First-principles data

Calculations on Ba2LuBiO6 (C2/m) with r²SCAN yield an atomic volume of 15.6 Å3/atom.
With r²SCAN, we obtain for Mo2ZnC (R3m) a DOS within ~0.2 eV of EF of 0.556 states/eV per atom and an average electron speed at the Fermi level of 4.147 10⁵ m/s.
Calculations on Ca2CdAsSb (Cmc2_1) with HSE06 yield a calculated band gap of 1.34 eV.
With EAM (force field), we obtain for TaTiMoPd (P4mm) (+3% shear deformation between [100] and [001]) an elastic strain energy of 4.365 meV per atom and a σ_shear of 2.749 GPa.
With HLE17, we obtain for Pb2HfNbO6 (P4/mmm) (P4/mmm-type order, 33% pairs of dissimilar atoms) a DOS within ~0.4 eV of EF of 0.334 states/eV per atom.
Calculations on TaTiCo3Al3 (Pmm2) with MACE-MPA-0 (machine-learned potential) yield an atomic volume of 13.7 Å3/atom.
With PBEsol, we obtain for Pt3CuNiAl3 (I4mm) (+2% equibiaxial strain in (100)) a calculated band gap of 0.00 eV.
With PBEsol, we obtain for CsMgP (P4/nmm) an elastic stiffness c33 of 23.07 GPa, an elastic stiffness c44 of 15.38 GPa, a ν (Hill average) of 0.180, a longitudinal wave velocity of the polycrystalline aggregate of 3.587 km/s, a polycrystalline transverse sound velocity of 2.241 km/s and an elastic-constant Debye temperature TD of 241.5 K.
Experiment gives LaF3 (P63/mmc) a volume of 13.70 Å³/atom (diffraction). Calculations on lanthanum fluoride (P6_3/mmc) with r²SCAN yield an atomic volume of 13.7 Å3/atom.
With MACE-MPA-0 (machine-learned potential), we obtain for NpSn3 (P4/mmm) (+1.5% equibiaxial strain in (100)) an elastic strain energy of 3.422 meV per atom and an average in-plane stress (tensile positive) of 1.415 GPa.
Calculations on TaAs (P-62m) with LDA yield a DOS within ~0.2 eV of EF of 0.453 states/eV per atom.
With PET-OMat-S+D3(BJ) (machine-learned potential), we obtain for BaFeSO6 (P312) an elastic stiffness c44 of 41.06 GPa, a ν (Hill average) of 0.308, a longitudinal wave velocity of the polycrystalline aggregate of 5.994 km/s, a polycrystalline transverse sound velocity of 3.157 km/s and an elastic-constant Debye temperature TD of 444.4 K.